Calculated properties

non-SCC DFTB (tight binding) run on α-quartz SiO2 (space group P3221), +2% biaxial strain in the (0001) plane finished: lowest optical phonon at the zone centre (negative if imaginary) = 96.65 cm⁻¹
HSE run on Ba₂ZrTiO₆ (space group P4/mmm), uniaxially strained by -1.6% along [001] finished: calculated smallest direct gap = 3.803 eV
RPBE run on LiNiO₆Cl (space group P312) finished: formation energy = -0.08 eV/atom
SCAN run on TiSnS₄, isolated sheet finished: electron affinity = 6.42 eV
GGA-PBEsol run on rocksalt holmium monoantimonide, cell parameters taken from HoBi finished: mean distance to the nearest neighbour = 3.132 Å, mean distance from the Sb site to its 6 nearest neighbours = 3.132 Å
GGA-PBE run on NiSb₂Te₄, isolated sheet, +1% in-plane biaxial strain finished: mean distance to the nearest neighbour = 2.874 Å, height between the outermost atoms = 10.40 Å, shortest distance from Sb to its first shell of neighbours = 2.983 Å, longest distance from Sb to its first shell of neighbours = 3.212 Å
DFT-LDA run on NiAs-type nickel sulphide finished: density of states within about 0.2 eV of the Fermi level = 0.619 states/eV per atom, mean Fermi velocity = 3.696 10⁵ m/s
DFT-LDA run on Tl₂As₂SnS₆ (space group P3̄) finished: mean electron effective mass = 0.42 m_e
MACE-MPA-0+D3(BJ) (machine-learned potential) run on In2CrO6 (space group P-31m), -1.5% uniaxial strain along [0001] finished: lowest optical phonon at the zone centre (negative if imaginary) = 48.47 cm⁻¹
GW (G₀W₀@PBE) run on AlN (space group F-43m) finished: calculated smallest direct gap = 5.744 eV; vs experimental value: AlN (F-43m): smallest direct gap = 5.93 eV (film, spectroscopic ellipsometry)
GGA-PBEsol run on hexagonal MnPtGa (space group P6₃/mmc), FM finished: density of states within about 0.4 eV of the Fermi level = 0.547 states/eV per atom, spin polarisation near the Fermi level = -28.41 %, largest spin moment on one atom = 3.646 μB
r2SCAN+D3(BJ) run on TaNbW₂Se₈ (space group P6̄m2) finished: lattice constant a = 3.375 Å, lattice constant c = 25.90 Å, density = 8.272 g/cm³, mean distance to the nearest neighbour = 2.561 Å, shortest distance from Se to its first shell of neighbours = 2.545 Å, longest distance from Se to its first shell of neighbours = 2.579 Å
PET-MAD-S 1.6 (machine-learned potential) run on WGe₂SiO₈ (space group Immm), ε_biax = +2.4% in the (001) plane finished: energy relative to the unstrained cell = 20.51 meV/atom, mean in-plane stress, positive in tension = 13.47 GPa
r2SCAN+D3(BJ) run on TaMo₃S₈ (space group Pmm2), uniaxially strained by -2.4% along [001] finished: density of states within about 0.4 eV of the Fermi level = 0.216 states/eV per atom, energy relative to the unstrained cell = 7.373 meV/atom, uniaxial stress, positive in tension = -5.311 GPa
GGA-PBEsol run on alpha-caesium lead bromide finished: volume = 42.2 Å³/atom; vs experimental value: volume = 40.45 Å³/atom (diffraction)
GGA-PBEsol run on ZrTa2Nb3N6 (space group Cm) finished: lattice constant a = 12.17 Å, lattice constant b = 2.985 Å, lattice constant c = 7.557 Å, density = 10.62 g/cm³, mean distance to the nearest neighbour = 2.180 Å, β of the conventional cell = 111.7 °
r²SCAN run on Ca₂MnSi₂O₇ (space group P4̄2₁m) finished: largest spin moment on one atom = 4.500 μB
rev-vdW-DF2 run on Mo₄SeTe₇ (space group Pm), ε_biax = -2.4% in the (001) plane finished: mean in-plane stress, positive in tension = -4.095 GPa
HSE run on Ba2SnZrO6 (space group P4/mmm) finished: calculated smallest direct gap = 4.203 eV; vs experimental value: BaZr0.5Sn0.5O3 (alloy, Pm-3m): band gap = 4.2 eV (UV-vis diffuse reflectance at room temperature)
GGA-PBEsol run on BiAlPAs (space group P3m1) finished: formation energy = -0.02 eV/atom
PET-OMAD-S (machine-learned potential) run on SrHg2As2 (space group P-3m1) finished: bulk modulus = 49 GPa
mBJ run on SnSi3Ge4 (space group Amm2), +2.4% biaxial strain in the (010) plane finished: calculated band gap = 0.31 eV
HSE run on TaVO₅ (space group P2/m) finished: calculated smallest direct gap = 2.579 eV
r²SCAN run on V4C2AsCl (space group P-6m2) finished: density of states within about 0.2 eV of the Fermi level = 0.857 states/eV per atom